Simulation summary

MnP-type PtSi | PET-OMAD-S (machine-learned potential) | energy of formation -0.74 eV/atom; vs observed: formation enthalpy -120 kJ/mol (298.15 K)
LiIn2SbTe2 in I-4m2, (110) plane strained biaxially by -1.5% | PBEsol | lowest optical phonon at the zone centre (negative if imaginary) 34.36 cm⁻¹
ordered MgS0.25Se0.5Te0.25 in R3m | AM05 | volume 27.1 Å³/atom
Pd3Se2 in R32 | MACE-MPA-0 (machine-learned potential) | elastic constant C44 14.14 GPa | Poisson's ratio (Hill average) 0.367 | longitudinal speed of sound in a polycrystal 3.317 km/s | transverse speed of sound in a polycrystal 1.520 km/s | elastic Debye temperature 189.7 K
BaSrInAsO6 in F-43m | PBEsol (remark: doubtful) | hole mass (harmonic mean over directions) 1.064 m_e
Nb3Rh in Pm-3n, uniaxial [110] strain of +1% | PBEsol | volume 16.7 Å³/atom; vs observed: unstrained Nb3Rh (Pm-3n): volume 16.73 Å³/atom (diffraction)
Ga7As2Sb5 in R3m | PBEsol | shear modulus (Hill average) 31.89 GPa | Young's modulus (Hill average) 80.20 GPa | elastic constant C11 101.4 GPa | elastic constant C12 35.51 GPa | elastic constant C13 27.70 GPa | elastic constant C33 111.6 GPa
Zr4Fe2Pt2Bi3Sb in C2 | r²SCAN (remark: without LO-TO splitting) | top optical phonon 242 cm-1
InHCl in I4/mmm | PBEsol (remark: doubtful: two programs disagree under PBEsol) | volume 25.1 Å³/atom
Ti2GaN in R3m | r²SCAN | phonon-limited resistivity at 300 K 23.3 μΩ cm
LiHg2BSe4 in I-4, (001) plane strained biaxially by +3% | r²SCAN | energy relative to the unstrained cell 7.808 meV/atom | mean in-plane stress, positive in tension 1.731 GPa
ilmenite TiNiO3 | HSE06 (remark: not the ground state) | largest spin moment on one atom 1.740 μB; vs observed: ordered moment 2.25 μB (powder, for Ni, neutron diffraction)
ZrMn2O6 in P-31m, P = 5 GPa | LDA (remark: not the ground state) | largest spin moment on one atom 2.333 μB
MoAl4 in I4/m | vdW-DF2 | theoretical band gap 0.00 eV
SnPt2Se6 in P-3m1, (0001) plane strained biaxially by +1.5% | rVV10 | theoretical band gap 0.00 eV
ZrPd2Sn in Fm-3m | HSE06 (remark: without LO-TO splitting) | top optical phonon 165 cm-1
ordered Na2AgP0.5Sb0.5 in Amm2 | PET-OMat-S (machine-learned potential) | volume 24.6 Å³/atom
CdAlAsSe in R3m | HSEsol | theoretical band gap 1.84 eV
Ga7As4Sb3 in R3m, P = 2 GPa | PBEsol (remark: without LO-TO splitting) | top optical phonon 263 cm-1
KNaSrSn in F-43m, on the lattice of KNaCaSn | LDA | theoretical smallest direct gap 0.900 eV
Ta2VMo2 in R-3m | HSE06 | bulk modulus 232 GPa
Sn3MoS6Se2 in P3m1 | r2SCAN+rVV10 | theoretical band gap 0.00 eV
BaAlGaB2O7 in R3 | r²SCAN | highest zone-centre vibration of the computed cell 1299 cm⁻¹
LiCoBr4 in I-4 | AM05 | density of states within about 0.4 eV of the Fermi level 0.520 states/eV per atom | largest spin moment on one atom 2.566 μB
HgAs2 in Fmmm | r²SCAN (remark: without LO-TO splitting) | top optical phonon 272 cm-1
ErPtP in F-43m | rVV10+U (remark: without LO-TO splitting) | top optical phonon 172 cm-1
HfPt2Ga in P63/mmc, (11-20) plane strained biaxially by +0.75% | PBEsol | volume 16.9 Å³/atom
ZrPb in Cmcm | r²SCAN | lowest optical phonon at the zone centre (negative if imaginary) 31.09 cm⁻¹
Ta2TiMo9 in Immm | HSE06 | theoretical band gap 0.00 eV
ordered Ge0.5Sn0.5S0.5Se0.5 in R-3m | PBEsol | bulk modulus 63 GPa
Pd3Rh in Pm-3m, lattice parameters set to Pd3Ag values | vdW-DF2 | lowest optical phonon at the zone centre (negative if imaginary) 107.8 cm⁻¹
V2W2CN in I-4m2 | r²SCAN | resistivity from phonons at 300 K (in the basal plane) 25.28 μΩ cm | resistivity from phonons at 300 K (along c) 30.23 μΩ cm | electron-phonon coupling constant λ 0.482 | electrons' mean free path at 300 K 4.441 nm